Computed values

orthorhombic TaCaNaS4 (space group No. 62) / r2SCAN+rVV10 / density: 3.41 g/cm³ / energy above competing phases: 26 meV/atom / cohesive energy: 4.98 eV/atom
orthorhombic ThSbSe (space group No. 71) / r²SCAN / magnetic moment: 0.00 μB per atom
hexagonal Sn5Rh6B2 (space group No. 189) / r²SCAN / volume: 16.2 Å³ per atom; vs experiment: volume = 15.92 Å³/atom (diffraction)
orthorhombic NaRbTe (space group No. 62) / G₀W₀@r2SCAN (with r2SCAN's spin-orbit coupling added) / calculated least direct gap by G0W0 with spin-orbit coupling: 3.67 eV / calculated excess of the least direct gap over the band gap by G0W0 with spin-orbit coupling: 0.00 eV
tetragonal NbCuLi2S4 (space group No. 111) / r2SCAN with independent particles and HSE06's gap / electronic permittivity by independent particles: 4.44 / Abbe number: 12.3 / spread of the onset of absorption between polarisations: 0.26 eV / limiting solar efficiency of a film 500 nm thick: 1.6 % / absorption coefficient at 589 nm: 0.00 per μm
cubic CoLiK2F6 (space group No. 225) / r2SCAN+rVV10 / density: 3.65 g/cm³ / energy above competing phases: -38 meV/atom / cohesive energy: 4.24 eV/atom
Ba3GeO (space group Pm-3m) / r2SCAN+rVV10 / formation energy: -1.53 eV per atom
rhombohedral Th2PPo (space group No. 166) / r2SCAN+rVV10 / magnetic moment: 0.00 μB per atom